Computed values

Within PET-MAD-S 1.6 (machine-learned potential), C15 LaRh2 is found to have a volume of 18.8 Å³ per atom. In the lab, LaRh2 (Fd-3m) shows a volume of 18.63 Å³/atom (diffraction).

Within PBE, AlSb (F-43m) is found to have a bulk modulus of 50 GPa. Experimentally, AlSb (F-43m) has a bulk modulus of 57.3 GPa (4-coordinated).

Ba3Cd2Zn (P-3m1) was studied in LDA, where its longitudinal speed of sound in a polycrystal equals 2.907 km/s, its transverse speed of sound in a polycrystal equals 1.660 km/s and its elastic Debye temperature equals 171.6 K.

Within PBEsol, Ge2LuNi2 (I4/mmm) is found to have a volume of 15.2 Å³ per atom.

CdIn (Fd-3m) was studied in r2SCAN, where its volume equals 24.6 Å³ per atom.

CdMgS2 (R3m) was studied in HSE03, where its theoretical smallest direct gap equals 2.804 eV.

Within PBEsol, HfWMoC2 (R3m) is found to have a resistivity times mean free path, ρλ (along c) of 8.670 10⁻¹⁶ Ω m².

Within HSE06@PBE, cubic CdS (F-43m) is found to have a theoretical band gap of 2.04 eV. Experiment gives CdS (F-43m) a band gap of 2.42 eV (sphalerite, 298 K).

Within PBEsol, ordered Sc0.5In0.5N (P4/mmm) (-1% biaxial strain in the (001) plane) is found to have a volume of 11.7 Å³ per atom.

Within PBE0@PBE, B3 BeTe (at 4 GPa) is found to have a theoretical smallest direct gap of 5.055 eV. As measured, BeTe (F-43m) at ambient pressure has a smallest direct gap of 4.2 eV.

Within LDA, AlAsIn2P2 (I-4m2) is found to have a bulk modulus of 74 GPa.

LuSe4V (I41/amd) was studied in PBE, where its theoretical smallest direct gap equals 0.414 eV.

Within PET-MAD-S 1.6 (machine-learned potential), CN2Nb2Ta (P3m1) is found to have a formation energy of -1.08 eV per atom.

Within PET-OMAD-S (machine-learned potential), LuN (Fm-3m) is found to have a volume of 12.7 Å³ per atom. In experiments on it, the volume is 13.53 Å³/atom (diffraction).

hexagonal CW (P-6m2) was studied in LDA (VWN), where its resistivity times mean free path, ρλ (along c) equals 27.04 10⁻¹⁶ Ω m².

Within LDA, hexagonal B2Nb (at 6 GPa) is found to have a volume of 8.7 Å³ per atom.